Simulation summary

Calculations on Fe4PtNi (P6/mmm, No. 191) ((0001) biaxial strain, ε = -1%) with DFT (PBEsol) yield a unit-cell edge length a of 3.970 angstrom, a cell parameter along the c axis of 4.944 angstrom, a density of 11.74 g/cm3, an average nearest-neighbor distance ⟨dNN⟩ of 2.352 angstrom, a shortest bond length from Pt to its first coordination sphere of 2.472 angstrom and a distance from platinum to the furthest atom in its first coordination sphere of 2.625 angstrom.

Calculations on TiNiCu4Al2 (Pmmm, No. 47) ((010) biaxial strain, ε = -1%) with SevenNet-0 (machine-learned potential) (remark: doubtful: it relaxed to a cell whose proportions differ from the given one's by over 8%) yield a volume per atom of 12.7 Å^3/atom.

Calculations on PbTi3O7 (P2_1/m, No. 11) (-2% uniaxial strain parallel to [100]) with GFN1-xTB (tight binding) yield a total energy per atom referenced to zero strain of 2.223 meV atom⁻¹ and a tension-positive uniaxial stress of -3.362 GPa.

Calculations on hafnium silicon selenide (P4/nmm, No. 129) with DFT (PBEsol) yield a ΔHf of -1.09 eV per atom.

Calculations on WCo3Ni4 (I4/mmm, No. 139) with DFT (r2SCAN) yield a total magnetic moment per atom of 0.77 μB per atom.

With DFT (r2SCAN), we obtain for Bi3O4Br (P4/mmm, No. 123) a theoretical electronic band gap of 1.36 eV.

Calculations on V3Te (I-42m, No. 121) with TM (remark: doubtful: it includes the strain energy of another functional's geometry) yield a ΔHf of -0.03 eV per atom.

Calculations on ReNbS4 (R3m) (on the lattice of ReVS4) with r2SCAN+D3(BJ) yield a total magnetic moment per atom of 0.04 μB per atom.

With MACE-MPA-0 (machine-learned potential), we obtain for BaBi2O4 (Cmcm, No. 63) a lowest zone-centre optic mode frequency (negative when imaginary) of -133.6 cm-1.

Calculations on Mo3Hg (Pm-3n) with hybrid DFT (HSE06) yield a ΔHf of 0.42 eV per atom.

Calculations on Ti3Pt4Bi4 (I-42m) (-2% biaxial strain in the (100) plane) with evGW0@r2SCAN yield a theoretical electronic band gap of 0.63 eV.

With hybrid DFT (HSE06), we obtain for tristrontium tungstate (C2/m, No. 12) a theoretical lowest direct bandgap of 4.634 eV and an orientationally averaged effective hole mass (harmonic average) of 2.438 m₀.

Calculations on C2H2BClF3N (P-1) with HSE06+D3(BJ) (remark: doubtful) yield an orientationally averaged effective hole mass (harmonic average) of 7.233 m₀.

Calculations on rocksalt lanthanum monosulfide with hybrid DFT (HSE06) yield a bulk modulus B of 88 GPa. When it is measured, the bulk modulus is 83 GPa (fcc).

With N12, we obtain for ordered SnS0.2Te0.8 (Imm2, No. 44) ((100) biaxial strain, ε = +1.5%) (remark: doubtful: the gap is so narrow that the bands may be crossed or inverted) a theoretical electronic band gap of 0.09 eV.

Calculations on Cu2ZnSnS2Se2 (Fmm2, No. 42) with optB86b-vdW (remark: doubtful: it includes the strain energy of another functional's geometry) yield a ΔHf of -0.45 eV per atom.

With PET-OMAD-S (machine-learned potential), we obtain for BAlN2 (Pca2_1, No. 29) ((001) biaxial strain, ε = +1.5%) a total energy per atom referenced to zero strain of 6.026 meV atom⁻¹ and an average in-plane normal stress (+ tensile, − compressive) of 8.010 GPa.

With SG4, we obtain for Y6CP2S3 (C2/m, No. 12) a density of states within about 0.4 eV of the Fermi energy of 0.245 states/eV per atom.

Calculations on zirconium dodecaboride (Fm-3m, No. 225) ((111) biaxial strain, ε = -1.2%) with CHGNet 0.3.0 (machine-learned potential) yield a volume per atom of 7.7 Å^3/atom. When unstrained ZrB12 (Fm-3m) is measured, the volume is 7.81 Å³/atom (140 K, diffraction).

Calculations on Zr6SnBi2 (P-62m) with mBEEF yield a theoretical electronic band gap of 0.00 eV.

Calculations on CuCoS2 (P6_3/mmc, No. 194) with MACE-MPA-0 (machine-learned potential) (remark: without LO-TO splitting) yield a highest optical phonon frequency at Γ of 379 cm-1.

With HSE06+D3, we obtain for C51H33Cl3O4S4 (P1, No. 1) a volume per atom of 10.9 Å^3/atom. Measurements on C51H33Cl3O4S4 (P1) find a volume of 11.00 Å³/atom (150 K, diffraction).

With DFT (PBEsol), we obtain for Ta2W5 (R-3m) a volume per atom of 16.1 Å^3/atom.

With SevenNet-l3i5 (machine-learned potential), we obtain for ZrNb2Si3Ge3 (C2, No. 5) a bulk modulus B of 127 GPa.

Calculations on ordered Ga0.875Al0.125Te0.125Se0.875 (P3m1, No. 156) with HSE06+D3 yield a theoretical lowest direct bandgap of 1.473 eV.

Calculations on ordered BiSe1.75S0.25 (Cm, No. 8) (-2.4% uniaxial strain parallel to [010]) with HSE06+D3(BJ) yield a theoretical electronic band gap of 1.24 eV.

With MACE-MPA-0 (machine-learned potential), we obtain for Cs2TlPO4 (Imm2, No. 44) a volume per atom of 22.3 Å^3/atom.

Calculations on Mn2FeCo (Imm2) with HSE03 yield a theoretical electronic band gap of 0.00 eV.

Calculations on Mn5V3 (Cmmm) (on the lattice of Mo5V3) with DFT (r2SCAN) (remark: doubtful) yield a reflectance R at λ = 589 nm of 50.16 %, a refractive index at 589 nm of 3.777, an optical constant k at λ = 589 nm of 2.737, a refractive index at 193 nm of 0.889 and an optical constant k at λ = 193 nm of 1.822.

With PET-OMat-S (machine-learned potential), we obtain for ordered ZnS0.5Se0.5 (Cm, No. 8) a volume per atom of 21.9 Å^3/atom.

With DFT (r2SCAN), we obtain for Sc4PdCu2Ga (R-3m, No. 166) ((11-20) biaxial strain, ε = -1%) a density of states within about 0.2 eV of the Fermi energy of 0.666 states/eV per atom, a total energy per atom referenced to zero strain of 2.086 meV atom⁻¹ and an average in-plane normal stress (+ tensile, − compressive) of -1.846 GPa.

Calculations on Zr2Ta2C3 (C2/m, No. 12) with DFT (PBEsol) yield a ΔHf of -0.83 eV per atom.